Calculated properties

When Pd5SnSe2 [#139] (+3% biaxial strain in the (001) plane) is calculated with HSE06+D3(BJ) (remark: doubtful), the energy relative to the unstrained cell is 12.18 meV/atom.

When Al5P4As [#119] (at 3 GPa) is calculated with revTPSS, the computed band gap is 1.4 eV.

When IrAu3 [#221] (on the lattice of IrPd3) is calculated with DFT-HSE06 (remark: doubtful), the density of states within about 0.2 eV of the Fermi level is 0.541 states/eV per atom.

When GaBNAs [#187] is calculated with HSE06+D3, the volume is 17 Å³ per atom.

We ran DFT-HSE06 on GaAl3N3As [P3m1] (-2.4% biaxial strain in the (0001) plane) and found that its lowest optical phonon at the zone centre (negative if imaginary) is 50.32 cm⁻¹.

We ran r2SCAN+SOC on YPtP [#187] and found that its volume is 19 Å³ per atom.

We ran DFT-PBEsol on LiCu2Si [#225] (at 15 GPa) and found that its density of states within about 0.2 eV of the Fermi level is 0.203 states/eV per atom, its mean Fermi velocity is 11.19 10⁵ m/s, its shear modulus (Hill average) is 83.27 GPa, its Young's modulus (Hill average) is 217.1 GPa, its elastic constant C11 is 232.4 GPa and its elastic constant C12 is 160.2 GPa.

We ran HSE06+D3(BJ) on W5S6Se4 [#8] and found that its computed band gap is 1.5 eV.

When In3Ge [#139] is calculated with DFT (LDA), the formation energy is 0.1 eV per atom.

We ran DFT-PBEsol on In2Ga5P7 [#160] and found that its formation energy is -0.3 eV per atom.

When delafossite PdCoO2 [#166] (+1.2% biaxial strain in the (0001) plane) is calculated with PET-MAD-S 1.6 (machine-learned potential), the lowest optical phonon at the zone centre (negative if imaginary) is 152.7 cm⁻¹.

When TiAuIn [#216] (+1% biaxial strain in the (001) plane) is calculated with PBEsol+DMFT, the largest lasting moment of a d shell in the paramagnet is 0.000 μB and the largest instantaneous moment of a d shell is 1.666 μB.

When MgS [P63mc] (started as P63mc) is calculated with HSE06+BSE, the refractive index at 589 nm with excitons is 2.265. As measured, MgS (Fm-3m) has a refractive index of 2.268 (at 589 nm, 298 K).

We ran DFT-HSE06 on CaHg2Sb2 [#164] and found that its computed band gap is 0.0 eV.

We ran rev-vdW-DF2 on Sn2Pt2S4Te3Se [Cm] (remark: doubtful: it includes the strain energy of another functional's geometry) and found that its energy of mixing from SnPtS2Te2 and SnPtS2Se2 in the P2/m structure is 3.565 meV/atom.

We ran DFT-HSE06 on CdGa2SnAs4 [#121] and found that its hole mass (harmonic mean over directions) is 0.084 m_e.

When SrY2F8 [#12] is calculated with DFT-r2SCAN, the hole mass (harmonic mean over directions) is 4.006 m_e.

When Ba2Mg2CuAg [#74] is calculated with PET-MAD-S 1.6 (machine-learned potential), the shear modulus (Hill average) is 9.38 GPa, the Young's modulus (Hill average) is 24.67 GPa, the highest zone-centre vibration of the computed cell is 224.6 cm⁻¹, the Poisson's ratio (Hill average) is 0.316, the longitudinal speed of sound in a polycrystal is 2.776 km/s and the transverse speed of sound in a polycrystal is 1.441 km/s.

We ran DFT-HSE06 on Sr2CaZn2P4 [#12] and found that its mean electron effective mass is 0.46 electron masses.

When BiSb3Te6 [#8] is calculated with rVV10, the highest zone-centre vibration of the computed cell is 154.4 cm⁻¹ and the energy of mixing from Sb2Te3 and Bi2Te3 in the P-3m1 structure is 0.996 meV/atom.

When Pd2InF8 [C2/m] (+0.5% uniaxial strain along [010]) is calculated with PET-MAD-S 1.6 (machine-learned potential), the lowest optical phonon at the zone centre (negative if imaginary) is 69.26 cm⁻¹.

When Li4Zr2Se3S3 [#8] is calculated with DFT-r2SCAN, the volume is 22 Å³ per atom.

When HgZnTe2 [I-42d] (at 4.5 GPa) is calculated with PET-OMAD-S (machine-learned potential), the volume is 29 Å³ per atom.

We ran rev-vdW-DF2 on Hg4SnPb3S4 [P3m1] and found that its formation energy is -0.3 eV per atom.

When In3BP2Sb2 [Cm] is calculated with PET-OMAD-S (machine-learned potential), the formation energy is 0.1 eV per atom.

We ran TASK on BaCu2GeS4 [#152] (+0.8% biaxial strain in the (0001) plane) and found that its computed band gap is 1.8 eV. Measurements on unstrained BaCu2GeS4 (P3121) find a band gap of 2.49 eV (UV-vis diffuse reflectance).

When Sr3YAl8 [#156] is calculated with DFT-r2SCAN, the resistivity at 300 K is 31 μΩ cm.

We ran DFT-HSE06 on HfPdCuSn2 [#119] (remark: doubtful: the cell is unstable against strain in DFT) and found that its elastic constant C11 is 111.4 GPa, its elastic constant C12 is 127.0 GPa, its elastic constant C13 is 100.0 GPa, its elastic constant C33 is 163.2 GPa and its elastic constant C44 is 36.11 GPa.

When TaRuAs [#216] is calculated with DFT-HSE06, the computed band gap is 1.3 eV.

We ran DFT-PBEsol on CaTiZnGa [#216] and found that its volume is 19 Å³ per atom.

When Mg2Cu3In [#65] is calculated with DFT-HSE06, the volume is 16 Å³ per atom.

When MgZnSn2As4 [#82] (+2% biaxial strain in the (100) plane) is calculated with DFT-HSE06, the computed smallest direct gap is 0.752 eV, the energy relative to the unstrained cell is 5.115 meV/atom and the mean in-plane stress, positive in tension is 1.541 GPa.